DFT results

vdW-DF predicts that a (0001)-oriented surface of hexagonal Mn1 Zn3 (P6_3/mmc, no. 194) (film thickness 4.3 Å) has a net magnetic moment μ of 0.80 μB/atom.

r²SCAN gives tetragonal Nb2 O8 Ti1 Zr1 (I4/mmm, no. 139) a net magnetic moment μ of 0.07 μB/atom.

LAK gives a (110)-oriented surface of zircon-type GdVO4 (film thickness 5.1 Å) a net magnetic moment μ of 1.17 μB/atom.

GGA-PBE gives a (110)-oriented surface of L21 Ni2MnSn (film thickness 4.3 Å) a net magnetic moment μ of 1.15 μB/atom.

PW91 gives cubic Ga6 La2 Mn1 (Fm-3m, no. 225) a net magnetic moment μ of 0.30 μB/atom.

HSE06 gives a 2D form of Sb1 Te4 V1 a net magnetic moment μ of 0.23 μB/atom.

LDA predicts that a (010)-oriented surface of orthorhombic Co1 Mn1 P1 (Pnma, no. 62) (film thickness 3.4 Å) has a net magnetic moment μ of 1.09 μB/atom.

GGA-PBEsol gives a (110)-oriented surface of orthorhombic B1 Fe1 Ni1 (Fmmm, no. 69) (film thickness 3.6 Å) a net magnetic moment μ of 0.81 μB/atom.

LDA gives a (100) surface slab of Co1 Pd1 (thickness ≈ 8 Å, indexed as {110} in the underlying cubic cell, Ir substituted for the outermost Pd) a net magnetic moment μ of 1.18 μB/atom.

r²SCAN predicts that rhombohedral Bi1 Fe1 O3 (R3c, no. 161) (remark: not the ground state) has a net magnetic moment μ of 0.95 μB/atom. In experiments on Bi1 Fe1 O3 (perovskite), the saturation moment per atom is 0.01 μB (in a saturating field, 5 K, weak ferromagnetism of canted antiferromagnet, epitaxial film, SQUID magnetometry).

HSEsol predicts that a (11-20)-oriented surface of trigonal Br1 Cr1 Li1 P1 (P3m1, no. 156) (film thickness 5.3 Å) has a net magnetic moment μ of 0.75 μB/atom.

GGA-PBEsol gives a (110)-oriented surface of cubic Co1 Cu2 (Fm-3m, no. 225) (film thickness 5.9 Å) a net magnetic moment μ of 0.66 μB/atom.

GGA-PBEsol predicts that monoclinic Co1 Fe1 (P2_1/m, no. 11) has a net magnetic moment μ of 2.15 μB/atom. In experiments on Co1 Fe1 (Pm-3m), the saturation moment per atom is 2.42 μB (ordered alloy).

LDA (VWN) gives cubic Fe1 Pb1 Ru2 (Fm-3m, no. 225) a net magnetic moment μ of 1.03 μB/atom.

GGA-PBEsol predicts that a (001) surface slab of Cr (thickness ~10 Å, Ni replacing the outermost Cr atoms) (remark: doubtful) has a net magnetic moment μ of 0.17 μB/atom.

GGA-PBEsol gives a (11-20)-oriented surface of hexagonal Ag1 Co1 (P-6m2, no. 187) (film thickness 5.3 Å) a net magnetic moment μ of 0.88 μB/atom.

GGA-PBE predicts that orthorhombic B4 Co4 Fe3 Mn1 (Amm2, no. 38) has a net magnetic moment μ of 0.83 μB/atom.

r²SCAN predicts that hexagonal Fe2 Ge1 Si1 (P-6m2, no. 187) has a net magnetic moment μ of 0.89 μB/atom. Measurements on FeSi0.5Ge0.5 (alloy, cubic FeSi type, P213) find a saturation moment per atom of 0.1 μB (polycrystal, 5 K, spontaneous moment, SQUID magnetometry).

LDA predicts that a (110)-oriented surface of cubic Fe1 Mn1 (Pm-3m, no. 221) (film thickness 5.9 Å) has a net magnetic moment μ of 1.46 μB/atom.

GGA-PBE gives monoclinic Ba2 O6 Sb1 V1 (Pm, no. 6) a net magnetic moment μ of 0.07 μB/atom.

LDA predicts that the (100) surface of rutile VO2 (P42/mnm) (4.5 Å film) has a net magnetic moment μ of 0.33 μB/atom.

GGA-PBE gives the (10-10) surface of NiAs-type MnSb (P63/mmc) (10.6 Å film) a net magnetic moment μ of 1.66 μB/atom.

optB88-vdW gives 1T-CrTe2 a net magnetic moment μ of 0.81 μB/atom. Measurements on it find a saturation moment per atom of 0.7 μB (magnetisation).

GGA-PBE gives a (110)-oriented surface of bcc Fe (film thickness 9.9 Å) a net magnetic moment μ of 2.24 μB/atom.